First-principles data

At the HSE level, CoNb2Ni3 (space group R-3m) (7.5 GPa) shows a computed band gap of 0.00 eV.

According to HSE06+D3, hafnium trisulfide (HfS3) (space group P21/m) (+4.5% [010] uniaxial strain, lateral dimensions fixed) has a computed band gap of 2.17 eV. In the lab, unstrained HfS3 (ZrSe3 type, P21/m) shows an optical gap of 2.8 eV (optical absorption).

According to HSE, NiSiZr (space group P63mc) has a computed band gap of 0.00 eV.

At the HSE level, Cu2GaIr (space group P4/mmm) shows a computed band gap of 0.00 eV.

According to LDA, 1T-HfSe2 (space group P-3m1) has a computed band gap of 0.33 eV. Experimentally, HfSe2 (P-3m1) has a band gap of 1.1 eV.

According to HSE, AcClS (space group F-43m) ((111)-plane biaxial strain: -0.5%) has a computed band gap of 4.76 eV.

At the HSE level, strontium aluminum niobate (Sr2AlNbO6) (space group I4/m) (+2.4% strain applied along the [110] axis) shows a computed band gap of 4.46 eV.

According to HSE, Ge2Te3 (space group P-31m) has a computed band gap of 0.00 eV.

According to r²SCAN, ordered Mg1.5Zn1.5Y2Mn (space group I4/mmm) has a computed band gap of 0.00 eV.

At the PBEsol0 level, rock-salt CaTe (space group Fm-3m) (-1.2% biaxial strain in the (001) plane) shows a computed band gap of 2.79 eV. In experiments on unstrained CaTe (Fm-3m), the optical gap is 4.1 eV.

At the HSE level, NbPO5 (space group P4/nmm) (on the lattice of NbAsO5) shows a computed band gap of 4.68 eV.

According to GGA-PBEsol, Al3AsSb2Se3Zn3 (space group Cm) has a computed band gap of 0.47 eV.

According to r²SCAN, ordered Ge0.1Si0.9 (space group I-4) has a computed band gap of 0.76 eV.

At the GGA-PBEsol level, GeHfP (space group P4/nmm) shows a computed band gap of 0.00 eV.

At the HSE level, ordered Ga0.75Al0.25P0.5As0.5 (space group Amm2) shows a computed band gap of 1.92 eV.

According to HISS, Al6ScZr2 (space group P6/mmm) (using the ScZr2Ga6 cell parameters) has a computed band gap of 0.00 eV.